Calculated properties

When ZnSnP2 (I-42d) is measured, the ionisation energy is 5.2 eV. We ran GGA-PBE on the (110) surface of chalcopyrite ZnSnP2 [I-42d] (8.0 Å film) and found that its IP is 5.13 eV.
When the (110) surface of rock-salt ScN [Fm-3m] (9.6 Å film) is calculated with BLYP, the IP is 3.30 eV.
We ran GGA-PBE on the (11-20) surface plane of trigonal GaBAs2 [P3m1] (film 9.3 angstroms in thickness) and found that its IP is 4.90 eV.
When the (11-20) surface of InAlPSb [R3m] (6.4 Å film) is calculated with GGA-PBE, the IP is 5.10 eV.
We ran vdW-DF-cx on a 2D form of monoclinic ordered WS1.5Se0.5 [Pm] (1L) (remark: doubtful) and found that its IP is 5.95 eV.
We ran GGA-PBE on the (11-20) surface plane of trigonal ordered Sn0.5Ge0.5 [P3m1] (H-passivated thin film, t = 6.5 Å) and found that its IP is 4.62 eV.
We ran HSE03 on a neutral Se vacancy (site 2 of 3) in a sheet of Bi2Sb2Se3Te3 (20-atom cell) (remark: doubtful) and found that its IP is 5.14 eV.
When the (100) surface plane of tetragonal LaCuOSe [P4/nmm] (film 4.0 angstroms in thickness) is calculated with GGA-PBEsol, the IP is 4.03 eV.
When SiO2 (amorphous) is measured, the ionisation energy is 9.4 eV. We ran HSE06@PBE on the (100) surface plane of stishovite (SiO2) (film 10.5 angstroms in thickness) and found that its IP is 10.00 eV.
We ran RPBE on a sheet of WS2 and found that its IP is 5.63 eV.
When the (001) surface plane of karrooite (MgTi2O5) [Cmcm] (film 5.0 angstroms in thickness) is calculated with PBEsol+U, the IP is 5.66 eV.
We ran r²SCAN on the (110) surface plane of chalcopyrite AgInSe2 (film 4.3 angstroms in thickness) and found that its IP is 6.12 eV.
We ran HSE on the (11-20) surface plane of rhombohedral ordered AlP0.5Sb0.5 [R3m] (film 10.3 angstroms in thickness) and found that its IP is 5.36 eV.
When the (10-10) surface plane of trigonal Al2GaB3N3P3 [P31m] (film 4.8 angstroms in thickness) is calculated with r²SCAN, the IP is 5.59 eV.
We ran HSE on the (001) surface plane of γ-SnF2 (film 8.2 angstroms in thickness) and found that its IP is 6.40 eV.
We ran r²SCAN on a 2D form of Al2Ga4Se3S3 (remark: doubtful) and found that its IP is 6.26 eV.
We ran PBE+D3 on a 2D form of ZnSn3O4 (remark: doubtful) and found that its IP is 5.08 eV.
When a 2D form of rucklidgeite (PbBi2Te4) (2 monolayers) is calculated with HSE, the IP is 5.30 eV.
We ran GGA-PBE on the (010) surface plane of orthorhombic HfSiO4 [Cmmm] (film 16.3 angstroms in thickness) and found that its IP is 6.99 eV.
We ran vdW-DF-cx on the (101) surface plane of tetragonal HfSnO4 [I4_1/amd] (film 9.7 angstroms in thickness) and found that its IP is 6.48 eV.
We ran LAK on a sheet of WSSe (remark: doubtful) and found that its IP is 5.18 eV.
When the (11-20) surface plane of trigonal Cu2GaAlO4 [P-3m1] (film 4.4 angstroms in thickness) is calculated with GGA-PBE, the IP is 4.71 eV.
When a 2D form of rhombohedral Sb2Te3 [R-3m] (3 monolayers) is calculated with revPBE+D3(BJ), the IP is 4.43 eV.
We ran HSE06@PBE on the (100) surface of SrHBr [P4/nmm] (8.4 Å film) and found that its IP is 6.14 eV.